PBEsol predicts that K2NiF4-type Sr<sub>2</sub>RuO<sub>4</sub> has a lattice constant a of 3.829 Å and a lattice constant c of 12.686 Å. Experiment gives Sr2RuO4 (I4/mmm) a = 3.873, c = 12.745 Å (K2NiF4 type).
HSE06+D3 gives L10 TiRh (remark: in its own antiferromagnetic order) a magnetic moment of 0.00 μB/atom.
r2SCANh predicts that alpha-Mg<sub>3</sub>Bi<sub>2</sub> has a bulk modulus of 42 GPa. In experiments on it, the bulk modulus is 38.4 GPa (resonant ultrasound spectroscopy).
HISS gives KAg<sub>2</sub>PS<sub>4</sub> (No. 121) (single point on the r2SCAN geometry) a calculated least direct gap of 3.22 eV.
optB88-vdW gives Zn<sub>2</sub>In<sub>2</sub>S<sub>5</sub> (No. 160) a volume of 22.6 Å³/atom. In experiments on it, the volume is 22.00 Å³/atom (diffraction).
r2SCANh predicts that wurtzite-stannite Cu<sub>2</sub>CdSiS<sub>4</sub> has a calculated band gap of 2.18 eV. As measured, it has a band gap of 2.45 eV (wurtz-stannite, 300 K, indirect).
vdW-DF-cx gives inverse spinel MgIn<sub>2</sub>S<sub>4</sub> (No. 74) a calculated band gap of 1.00 eV.
PBE0 gives CuP<sub>2</sub> (No. 14) a lattice constant a of 5.805 Å, a lattice constant b of 4.812 Å, a lattice constant c of 7.530 Å and a cell angle β of 112.55 degrees. As measured, it has a = 5.8, b = 4.806, c = 7.526 Å (X-ray diffraction, on the paper's own axes).
optB86b-vdW predicts that B2 ScRh (No. 221) has a volume of 16.4 Å³/atom. In the lab, it shows a volume of 16.45 Å³/atom (diffraction).
vdW-DF3-opt2 predicts that BaMn<sub>2</sub>P<sub>2</sub> (No. 139) has a lattice constant a of 3.769 Å and a lattice constant c of 12.727 Å. In experiments on it, a = 4.038, c = 13.065 Å (ThCr2Si2-type tetragonal, 300 K, powder XRD).
MS2 gives tenorite (CuO) a spin moment of Cu of 0.63 μB. Experimentally, it has an ordered moment of 0.68 μB (monoclinic tenorite, AF1 collinear AFM phase, for Cu, neutron diffraction).
revPBE+D3 gives cubic spinel CdCr<sub>2</sub>O<sub>4</sub> a spin moment of Cr of 2.38 μB.
optB88-vdW predicts that CeB4 (P4/mbm) has a volume of 10.6 Å³/atom. Experimentally, CeB4 (P4/mbm) has a volume of 10.64 Å³/atom (diffraction).
LAK gives K2Au2SnS4 (P-1) a calculated least direct gap of 2.45 eV.
AM05 gives kagome Fe<sub>3</sub>Sn<sub>2</sub> (No. 166) a volume of 15.4 Å³/atom.
PBEsol predicts that colquiriite LiCaAlF<sub>6</sub> has an elastic constant C33 of 107 GPa, an elastic constant C44 of 50.2 GPa and an elastic constant C66 of 36.8 GPa.